First-principles data

Compound & Symmetry & Functional & Remark & E$_{form}$ [eV per atom] & measured \\
\hline
Ir$_{2}$TiB$_{4}$ & Immm, no. 71 & MACE-MPA-0 (machine-learned potential) & doubtful: it relaxed to a cell whose proportions differ from the given one's by over 8% & -0.44 & - \\
PtLuSi & I4$_{1}$md, no. 109 & DFT (PBEsol) & - & -1.12 & - \\
HfGa$_{2}$BaO$_{6}$ & R$\bar{3}$, no. 148 & hybrid DFT (HSE06) & - & -2.67 & - \\
PbIn$_{4}$ & P$\bar{3}$m1, no. 164 & MACE-MPA-0 (machine-learned potential) & - & 0.01 & In0.8Pb0.2 (alloy, I4/mmm): formation enthalpy = 0.7949 kJ/mol (315 K, liquid tin solution calorimetry) \\
Ga6BP6Sb & R3m & DFT (PBEsol) & - & -0.20 & - \\
CoNi3Cu4 & P4mm & MACE-MPA-0 (machine-learned potential) & - & 0.02 & - \\
Ni3GaC & Pm-3m & AM05 & - & -0.14 & - \\
Hg$_{2}$Cd$_{2}$SSe$_{3}$ & R3m, no. 160 & hybrid DFT (HSE06) & doubtful: it includes the strain energy of another functional's geometry & -0.52 & - \\
CuSc4MnSe8 & R3m & DFT (r2SCAN) & - & -1.51 & - \\
Sn$_{2}$Ba$_{3}$GeF$_{18}$ & R32, no. 155 & PET-MAD-S 1.6 (machine-learned potential) & - & -3.34 & - \\
V$_{3}$S & I$\bar{4}$2m, no. 121 & AM05 & doubtful: it includes the strain energy of another functional's geometry & -0.69 & - \\
MnCu$_{2}$Ba$_{2}$O$_{2}$Se$_{2}$ & I4/mmm, no. 139 & DFT (r2SCAN) & - & -1.69 & - \\
Ir$_{5}$TaV$_{4}$ & P4/mmm, no. 123 & DFT (r2SCAN) & - & -0.58 & - \\
GaTlLi$_{2}$Se$_{4}$ & I$\bar{4}$2m, no. 121 & PET-MAD-S 1.6 (machine-learned potential) & - & -0.90 & - \\
Cd2ZnO3 & P-3m1 & DFT (LDA) & doubtful: it includes the strain energy of another functional's geometry & -1.24 & - \\
ZnHgCd$_{4}$Te$_{6}$ & P3m1, no. 156 & PET-OMAD-S (machine-learned potential) & - & -0.33 & - \\